r²SCAN gives a bromine interstitial defect in Pd₇B₃ (P6₃mc, no. 186) a volume that one added Br atom takes up of 77.2 Å³ and a change of the cell's net moment with one Br atom added of 0.00 μB.

r²SCAN predicts that ErTiO₃Cl (C2/m, no. 12) has a formation energy of -3.43 eV per atom.

HSE predicts that Pb₃SiO₅ (P2₁, no. 4) has a calculated least direct gap of 3.23 eV and a calculated band gap with spin-orbit coupling of 2.98 eV.

r²SCAN+U (on a learned potential's structures, which DFT didn't relax again where its forces were small, with any size correction from that potential's own relaxations) predicts that CaZn(CO₃)₂ (R-3, no. 148) has a migration barrier for interstitial Cu along the easiest path of 0.79 eV.

r²SCAN predicts that NiCu₆ (R-3m, no. 166) has a formation energy of 0.05 eV per atom.

r²SCAN predicts that SrPtSi₃ (I4mm, no. 107) has a bulk modulus of 106 GPa.

HSE06+D3 predicts that BaZnPF (P4/nmm, no. 129) has a magnetic moment of 0.00 μB per atom.

r²SCAN+rVV10 gives La₂Te₂S (Pnma, no. 62) a magnetic moment of 0.00 μB per atom.

In the lab, VSi2 (P6422) shows a bulk modulus of 167.2 GPa (single crystal, Hill average of measured single-crystal elastic constants). r²SCAN predicts that hexagonal VSi₂ has a bulk modulus of 188 GPa.

the study of adsorption in BEEF-vdW (on RPBE's structures) predicts that the (0001) face of CsPd₂Te₃ (P-3m1, no. 164) has a spread of the adsorption energy of H over BEEF-vdW's ensemble of 0.11 eV, a spread of the adsorption energy of S over BEEF-vdW's ensemble of 0.10 eV and a spread of the adsorption energy of H less that of S over BEEF-vdW's ensemble of 0.14 eV.

r²SCAN predicts that the (0001) surface of InGeTe3 (R-3) has an ionization energy of 5.56 eV.

r²SCAN+U gives the (001) face of LiMnTiO₄ (C2/c, no. 15) an adsorption energy of NH3 on a metal or metalloid ion of -0.93 eV.

r²SCAN predicts that the (100) surface of Mo2O3 (P4/mbm) has a surface energy of 0.68 J/m².

r²SCAN gives the (21-30) face of ScCd₃ (P6₃/mmc, no. 194) a work function of 4.12 eV.

r²SCAN gives the (110) surface of Pt8Al (I4/mmm) a surface energy of 1.96 J/m².

r²SCAN predicts that the (001) surface of NbNiSi (Pnma) (no spin) has a surface energy of 2.88 J/m².